Computed values

Task: estimate the vdW-DF-cx result for Co3Ni [Pm-3m] (P = 8 GPa) (remark: doubtful: it includes the strain energy of another functional's geometry).
Answer: ΔH relative to P-6m2 9.60 meV per atom

Q: What does HSE06+D3 give for CS2 [Pnma] (at 1 GPa)?
A: The cell parameter a is 8.540 Å, the b is 6.428 Å, the length of lattice vector c is 5.506 Å, the density is 1.673 g/cm³, the average nearest-neighbor distance is 1.541 Å and the shortest bond length from S to its first coordination sphere is 1.541 Å.
Experiment gives CS2 (Cmce) at ambient pressure a density of 1.554 g/cm³.

Task: estimate the LDA result for SrMgSb [I4/mmm] (remark: doubtful: it includes the strain energy of another functional's geometry).
Answer: formation energy from the elements -0.79 eV atom⁻¹

Task: estimate the HISS result for HgCr2O4 [I41/amd] ((100) in-plane biaxial strain of -1%).
Answer: theoretical smallest direct gap 4.011 eV and max. atomic spin moment m_s 2.492 μ_B
Experimentally, HgCr2O4 (Fd-3m) has an ordered moment of 1.74 μB (for Cr, assuming a single magnetic phase, at a low temperature, by neutron diffraction, on a polycrystal).

Q: What does PET-OMat-S (machine-learned potential) give for BaWSe3 [Pm-3m]?
A: The shear modulus (VRH average) is 24.83 GPa, the isotropic Young's modulus in the Voigt–Reuss–Hill (VRH) scheme is 66.64 GPa, the elastic stiffness c11 is 98.38 GPa, the elastic stiffness c12 is 56.17 GPa, the elastic stiffness c44 is 27.68 GPa and the Poisson's ratio (Voigt–Reuss–Hill average) is 0.342.

Q: What does MACE-MPA-0 (machine-learned potential) give for RuCo6 [C2/m] (+0.5% biaxial strain in the (100) plane)?
A: The energy relative to the unstrained structure is 0.547 meV per atom and the avg. in-plane stress (+ = tension) is 1.523 GPa.

Task: estimate the MACE-MPA-0 (machine-learned potential) result for Pd2MnGa [Fm-3m].
Answer: atomic volume 15.0 Å³/atom

Task: estimate the rev-vdW-DF2 result for Rb3AlF6 [I4/m] (remark: doubtful).
Answer: directionally averaged hole effective mass (harmonic mean) 8.814 m0

Task: estimate the HSE result for BaHfBi2O8 [C2/m].
Answer: theoretical energy gap 2.18 eV

Q: What does PET-OMAD-S (machine-learned potential) give for NaBiS2 [R3m] (R3m atomic arrangement with 55% mixed pairs)?
A: The atomic volume is 23.7 Å³/atom.

Q: What does MVS give for GeSi6C [Amm2] (+0.75% strain applied along the [001] axis)?
A: The theoretical energy gap is 0.00 eV.

Q: What does GGA-PBEsol give for Mn2Co3Zn [P-3m1]?
A: The density is 8.874 g/cm³, the average nearest-neighbor distance is 2.393 Å, the cell parameter a is 3.961 Å, the length of lattice vector c is 9.698 Å and the mean distance d_avg of the 8 nearest atoms from the Zn site is 2.442 Å.

Task: estimate the LDA result for ZnGa2Se4 [Fd-3m] ([110] axis strained by -4.5%, remaining dimensions unchanged).
Answer: theoretical smallest direct gap 0.483 eV
Measurements on unstrained ZnGa2Se4 (defective stannite, I-42m) find a band gap of 2.44 eV (single crystal, 0 K, temperature-dependent optical absorption).

Q: What does r2SCAN+D3(BJ) give for Ga3AlPAs3 [P3m1] ((10-10) in-plane biaxial strain of +1%)?
A: The directionally averaged hole effective mass (harmonic mean) is 0.207 m0.

Task: estimate the MACE-MPA-0 (machine-learned potential) result for Ta3WAs4 [Cm].
Answer: formation energy from the elements -0.35 eV atom⁻¹

Q: What does SCAN give for CSe2 [Pa-3] (remark: doubtful: it includes the strain energy of another functional's geometry)?
A: The relative energy E_rel (reference: R-3c structure) is 936.4 meV per atom.

Q: What does MS-B86bl give for Au4Cu3Hg [I4/mmm]?
A: The formation energy from the elements is -0.03 eV atom⁻¹.

Q: What does r²SCAN give for Sr2Mg2ZnCu3Si4 [Cm]?
A: The cell parameter a is 16.50 Å, the b is 4.169 Å, the length of lattice vector c is 7.221 Å, the density is 4.401 g/cm³, the average nearest-neighbor distance is 2.590 Å and the lattice parameter β (conventional cell) is 115.9 °.

Task: estimate the HSE result for Pt2FeCo [Imm2].
Answer: net magnetic moment μ 1.58 μB per atom

Task: estimate the LDA result for ZrVNi2Si4 [P4mm] (remark: doubtful: it includes the strain energy of another functional's geometry).
Answer: formation energy from the elements -0.62 eV atom⁻¹

Task: estimate the GGA-PBEsol result for LuYAl6 [P4/mmm].
Answer: atomic volume 18.3 Å³/atom

Q: What does GW (G0W0 from r2SCAN) give for InB2N3 [P63/m]?
A: The theoretical energy gap is 3.31 eV.

Task: estimate the GGA-PBEsol result for TiHfN2 [R-3m] (P = 6 GPa).
Answer: atomic volume 10.2 Å³/atom

Task: estimate the GGA-PBEsol result for Li2BaCd2Ge2 [R-3m].
Answer: average DOS within approximately ±0.2 eV of the Fermi level 0.270 states/eV per atom